| crystal | symmetry | system | method | remark | result | measured |
|---|---|---|---|---|---|---|
| Mg4AgCu (100) surface | I422 | 6.5 Å film | r2SCAN+rVV10 | - | theoretical band-gap energy 0.00 eV | - |
| TaFe4Al3 | P4/mmm | v_Al^{0} defect (next to 5 Al, 8 Fe and 1 Ta), 32-atom cell | r2SCAN+rVV10 | doubtful | total spin magnetic moment of the cell 24.07 μB | - |
| In3As2Sb | P63mc | v_As^{0} defect (site 1 of 2), 36-atom cell, from the pure elements | DFT-r2SCAN | - | defect formation enthalpy ΔH_f 2.64 eV | - |
| UCo2Si2 | Fmmm | - | DFT-PBEsol | - | a-axis lattice constant 5.417 angstrom; lattice parameter b 5.422 angstrom; c-axis lattice parameter 9.484 angstrom | - |
| CaPb (110) surface | P4/mmm | 10.1 Å film | DFT-HSE06 | doubtful | N(E) within ~0.2 eV of E_F 0.347 states/eV per atom | - |
| Ta6CN5 | Amm2 | - | vdW-DF-C09 | - | theoretical band-gap energy 0.00 eV | - |
| Ca3SiO | Imma | Ir_Ca defect (10-fold site), 1 in 18 | PET-OMat-S (machine-learned potential) | - | energy of substitution 3.56 eV | - |
| Pb3Mn3P2TeO14 | P321 | - | r2SCAN+rVV10 | not the ground state | highest spin magnetic moment among all atomic sites 4.232 μB | - |
| FrAgF5 (100) surface | C2/m | 4.4 Å film | DFT-HSE06 | - | N(E) within ~0.2 eV of E_F 0.061 states/eV per atom | - |
| zinc blende ZnS | - | Mn_Zn defect, 1 in 16 | DFT-PBEsol | - | energy of substitution 0.79 eV | - |
| BaHCl2 | P2/m | - | DSH | - | theoretical band-gap energy 8.55 eV | - |
| Zr6AuBi2 | P31m | Hf_Zr defect (11-fold site), 1 in 18 | PET-OMat-S (machine-learned potential) | - | energy of substitution 0.41 eV | - |
| MgV2O4 | I41/amd | - | r2SCAN+D3(BJ)-ATM | doubtful: the run may have ended in a false, metastable or unconverged electronic or spin state | N(E) within ~0.4 eV of E_F 0.447 states/eV per atom | - |
| Ba2YZrO6 | C2/m | Cl_O defect (5-fold site), 1 in 18 | AM05 | - | N(E) within ~0.4 eV of E_F 0.756 states/eV per atom | - |
| Rb2KTeH | P4/mmm | v_Te^{0} defect, 40-atom cell, from the pure elements | DFT (LDA) | doubtful: it includes the strain energy of another functional's geometry | defect formation enthalpy ΔH_f 3.85 eV | - |
| InSb5Te9 | Cm | - | HSE06+D3 | - | theoretical lowest direct band-gap energy E_dir 0.727 eV | - |
| α-TeO2 | P41212 | (101) surface, 8.1 Å film | HISS | - | theoretical lowest direct band-gap energy E_dir 3.994 eV | bulk TeO2 (alpha-TeO2 (paratellurite), P41212): smallest direct gap = 3.79 eV (powder, diffuse reflectance spectroscopy) |
| sodalite-type Mg4P6N12S | - | Ag_Mg defect, 25% Ag | DFT-PBEsol | doubtful: the moment doesn't fit the electron count, so bands are partly filled on this k-mesh | total spin magnetic moment of the cell 0.820 μB; highest spin magnetic moment among all atomic sites 0.221 μB | - |
| CuGaTi2O6 | R3 | Co_Cu defect, 1 in 4 | AM05 | doubtful | theoretical maximum bandgap in the neighbourhood of the Fermi energy 0.271 eV | - |
| Ba2Pt4Ga3Sb | C222 | - | rMGGAC | - | N(E) within ~0.4 eV of E_F 0.391 states/eV per atom | - |
| In2Ga4AlSb7 | Imm2 | neutral Sb vacancy (next to 1 Al and 3 Ga), 28-atom cell, from the pure elements | DFT-PBEsol | - | defect formation enthalpy ΔH_f 2.59 eV | - |
| ZrTi2Mn (110) surface | P4/mmm | 6.4 Å film | DFT-PBEsol | - | specific surface energy 2.07 J/m² | - |
| MnPtCo2Ni4B8 | Cm | - | DFT-r2SCAN | - | N(E) within ~0.4 eV of E_F 0.394 states/eV per atom | - |
| Sn2S3 | - | neutral Sn-on-S antisite (3-fold site) in a sheet, 30-atom cell | DFT-r2SCAN | doubtful | CBM depth below vacuum 5.20 eV | - |